First-principles data

Q: What does HSEsol give for cubic CmPd3 (Pm-3m) ([110] axis strained uniaxially by +3%)?
A: The electronic DOS in a window of about ±0.4 eV centered on the Fermi energy is 0.240 states/eV per atom and the max. atomic spin moment m_s is 6.793 Bohr magnetons.

Task: estimate the AM05 result for tetragonal La2Pt4InSn3 (P-4m2) (remark: doubtful).
Answer: electronic DOS in a window of about ±0.2 eV centered on the Fermi energy 0.544 states/eV per atom

Q: What does SevenNet-l3i5 (machine-learned potential) give for cubic LiFe3C (Pm-3m) (remark: without LO-TO splitting)?
A: The highest Γ-point phonon frequency is 632 1/cm.

Q: What does N12 give for BaZnIn (C2/m) (remark: doubtful: it includes the strain energy of another functional's geometry)?
A: The enthalpy of formation is -0.2 eV per atom.

Q: What does SevenNet-0 (machine-learned potential) give for tetragonal Sc4RuCo (P4/mmm) (ε_biax = +1.5% in the (001) plane)?
A: The E_strain is 2.995 meV atom⁻¹ and the mean biaxial stress (tension positive) is 1.637 GPa.

Task: estimate the DFT (PBEsol) result for Pt4Au3 (R3).
Answer: enthalpy of formation 0.1 eV per atom

Task: estimate the r2SCAN meta-GGA result for rhombohedral Hf2Nb2WC5 (R-3m).
Answer: electronic DOS in a window of about ±0.4 eV centered on the Fermi energy 0.255 states/eV per atom and energy per atom referenced to the R3m-ordered phase with 20% unlike pairs -25.20 meV atom⁻¹

Experimentally, CaLu2O4 (Pnma) has a volume of 13.29 Å³/atom (diffraction).
Q: What does r2SCAN meta-GGA give for cubic CaLu2O4 (Fd-3m)?
A: The average volume per atom is 15 Å³ per atom.

Task: estimate the M06-2X result for monoclinic Ba2SrCdTe4 (P2/m).
Answer: calculated band gap E_g 3.9 eV

Q: What does MEAM (force field) give for L10 CoNi (initial space group Cmmm)?
A: The ΔE (vs. P4/mmm phase) is 0.00 meV atom⁻¹.

Q: What does r2SCAN+D3(BJ) give for orthorhombic CuC2N3 (copper(I) dicyanamide) (Cmcm) ([001] axis strained uniaxially by -1%) (remark: doubtful: it relaxed to a cell whose proportions differ from the given one's by over 8%)?
A: The directional harmonic mean hole mass ⟨1/m_h*⟩⁻¹ is 1.013 m0, the E_strain is 0.309 meV atom⁻¹ and the uniaxial stress (tension positive) is -0.622 GPa.

Task: estimate the TM result for cubic Cs2KVBr6 (Fm-3m).
Answer: average volume per atom 35 Å³ per atom

Q: What does PET-OMat-S (machine-learned potential) give for PdNi6Sn4 (P3m1)?
A: The average volume per atom is 15 Å³ per atom.

Task: estimate the HSE06+D3 result for monoclinic Al2TeS4 (C2/m).
Answer: m_e* 0.42 m0

Q: What does DFT-LDA give for tetragonal Mg2La2Sb2N (I4/mmm)?
A: The enthalpy of formation is -1.1 eV per atom.

Task: estimate the PET-MAD-S 1.6+D3(BJ) (machine-learned potential) result for Ba2SrCaS4 (P2/m).
Answer: bulk modulus B_0 52 GPa